1. Nb3V5O20(110) slab (space group #75): r2SCAN (remark: a learned potential puts a cut that couldn't be used 0.47 J/m² lower) E_vac − E_VBM (semilocal DFT) 8.17 eV, electron affinity at the semilocal level 6.24 eV
2. KLaO2 (space group P63/mmc): r2SCAN cell volume per atom 18.6 Å³/atom [measured: KLaO2 (R-3m): volume = 18.49 Å³/atom (diffraction)]
3. Nb3Cl7 (space group #64): r2SCAN+rVV10 enthalpy of formation -1.60 eV/atom
4. Ni8CoGe7Te8O48 (space group #149): r2SCAN+U K0 160 GPa
5. Dy2NiSn6(010) slab (space group #65), nonmagnetic calculation: r2SCAN surface energy 0.90 J/m^2
6. Ta2Os(001) slab (space group #139): r2SCAN electron work function 3.79 eV
7. PdSeS (space group #4): r2SCAN+rVV10 calculated density 5.85 g/cc, signed distance to the hull of all other phases (positive above) 17 meV atom⁻¹, E_coh 3.72 eV/atom
8. Ta36AuSi17C18 (space group #187): r2SCAN calculated density 12.39 g/cc, signed distance to the hull of all other phases (positive above) 82 meV atom⁻¹, E_coh 7.59 eV/atom, density of states at the Fermi energy 0.29 per eV per atom
9. BiCuCl4(101) slab (space group #88), slab: large: the study of adsorption in HSE06+D4 (starting from r2SCAN's structures) energy of adsorption of CO from the D4-corrected HSE06 hybrid functional -0.71 eV
10. WHg7As7P6 (space group R3): r2SCAN+rVV10 magnetization M 0.00 μ_B/atom
11. KAlTe2 (space group #15): r2SCAN+rVV10 elastic shear modulus 7 GPa, Young's modulus 19 GPa
12. HgI2 (space group #72): HSE06+D3 computed minimum vertical gap between the valence and conduction bands 2.61 eV, calculated density 6.62 g/cc, signed distance to the hull of all other phases (positive above) 39 meV atom⁻¹ [measured: HgI2 (P42/nmc): band gap = 2.14 eV (300 K); HgI2 (α, tetragonal, P42/nmc): density = 6.4 g/cm³]
13. Zr12Pb5C8 (space group P63/mmc): PBEsol calculated density 8.80 g/cc, signed distance to the hull of all other phases (positive above) 20 meV atom⁻¹, density of states at the Fermi energy 0.29 per eV per atom
14. RhTaO4 (space group I41md), (100) surface: r2SCAN IP 6.36 eV
15. Ca2Sc2O5 (space group #63), interstitial H: r2SCAN, against HSE06's band edges donor ionisation energy (EC − ED) 0.75 eV, acceptor level position above Ev 4.16 eV, distance of the deepest charge transition level from the closer band edge 0.75 eV, H⁺ interstitial formation energy at the top of the valence band (chemical potential from H2 gas) -2.23 eV
16. RbWO3 (space group Pm-3m), (310) surface: r2SCAN surface energy 0.92 J/m^2
17. AlMoO3 (space group #148): r2SCAN+U elastic shear modulus 111 GPa, Young's modulus 287 GPa
18. Hf8W4C11 (space group #194), nonmagnetic calculation: r2SCAN enthalpy of formation -0.68 eV/atom
19. NaSr4SiS4 (space group #68): r2SCAN magnetization M 0.00 μ_B/atom
20. Mn3PdO8·4H2O (space group #2): r2SCAN+rVV10 elastic shear modulus 25 GPa, Young's modulus 61 GPa
21. cubic antiperovskite Na3OI: G0W0 from r2SCAN (with r2SCAN's spin-orbit coupling added) computed direct QP gap (G₀W₀+SOC) 4.26 eV, computed G0W0+SOC direct–fundamental gap difference 0.00 eV
22. ReCoB4 (space group Pmma), (102) surface, no spin: PBEsol electron work function 5.13 eV
23. Mg8Be8PbSn15P32 (space group P1): r2SCANh computed band-gap energy (incl. SOC) 1.43 eV, calculated density 3.78 g/cc, signed distance to the hull of all other phases (positive above) 53 meV atom⁻¹
24. Gd2Pd2O7 (space group Fd-3m): r2SCAN cell volume per atom 12.2 Å³/atom